When CdMnS$_2$ (space group Cm) is calculated with mBJ (remark: doubtful), the calculated E$_g$ is 1.62 eV. Measurements on Mn0.5Cd0.5S (alloy) find an optical gap of 2.24 eV (powder, direct-gap plot, (αhν)^2, diffuse reflectance Tauc plot).
When Al$_3$NP$_2$ (space group P3m1) ((0001)-plane biaxial strain: -1.5%) is calculated with SevenNet-l3i5+D3(BJ) (machine-learned potential), the volume is 15.9 A^3/atom.
We ran rev-vdW-DF2 on rock-salt PbTe (space group Fm-3m) (-1.5% biaxial strain in the (110) plane) and found that its volume is 35.3 A^3/atom. Experimentally, unstrained PbTe (Fm-3m) has a volume of 33.60 Å³/atom (diffraction).
When Na$_2$O$_2$Pb (space group C2/c) (with the lattice vectors of Ag$_2$PbO$_2$) is calculated with r²SCAN, the CBM effective mass is 0.93 m_e.
We ran MACE-MPA-0 (machine-learned potential) on NbO$_4$Sb (space group Cmmm) and found that its volume is 14.0 A^3/atom. Measurements on NbO4Sb (Pna21) find a volume of 13.47 Å³/atom (diffraction).
We ran PW91 on AuGeLu (space group P6$_3$mc) and found that its volume is 20.5 A^3/atom. Experimentally, AuGeLu (P63mc) has a volume of 19.68 Å³/atom (diffraction).
We ran PBE on MnS (space group P6$_3$/mmc) and found that its magnetization M is 0.00 μ_B/atom.
We ran PBEsol on LaLuRu$_6$Sn$_4$ (space group P6/mmm) (under an applied pressure of 3 GPa) and found that its calculated E$_g$ is 0.00 eV.
We ran GW (G₀W₀@PBE) on TlCl (space group Fm-3m) and found that its calculated direct band gap is 3.961 eV. As measured, TlCl (Pm-3m) has a smallest direct gap of 3.42 eV.
When SrIn2SbP (space group P63mc) (+1% uniaxial strain along [0001]) is calculated with PBE, the average Poisson strain is -0.241 %.
We ran SevenNet-l3i5+D3(BJ) (machine-learned potential) on Ba$_7$CaHf$_8$O$_{24}$ (space group Pm$\bar{3}$m) (remark: without LO-TO splitting) and found that its highest-frequency Γ mode without LO–TO splitting is 818 cm⁻¹.
When Al$_3$Mn (space group Pm$\bar{3}$m) is calculated with PBEsol, the theoretical density is 4.063 g cm⁻³, the mean nearest-neighbour distance is 2.698 angstrom, the lattice parameter a is 3.815 angstrom and the ⟨d⟩ from the Al site to its 12 NNs is 2.698 angstrom. Experimentally, Al3Mn (phase not stated) has a density of 3.896 g/cm³ (X-ray).
We ran PBEsol on Al$_2$B$_2$MnV (space group Amm2) ((001)-plane biaxial strain: -1%) and found that its volume is 10.2 A^3/atom.
When Fe3Co2Mn (space group P-3m1) (+2% biaxial strain in the (10-10) plane) is calculated with LDA, the calculated E$_g$ is 0.00 eV.
We ran AM05 on Fe$_2$MnPt$_9$ (space group P4/mmm) (remark: doubtful: it includes the strain energy of another functional's geometry) and found that its ΔH$_f$ is -0.20 eV/atom.
When B6N5P (space group Cm) (-2% biaxial strain in the (010) plane) is calculated with r²SCAN, the volume is 6.6 A^3/atom.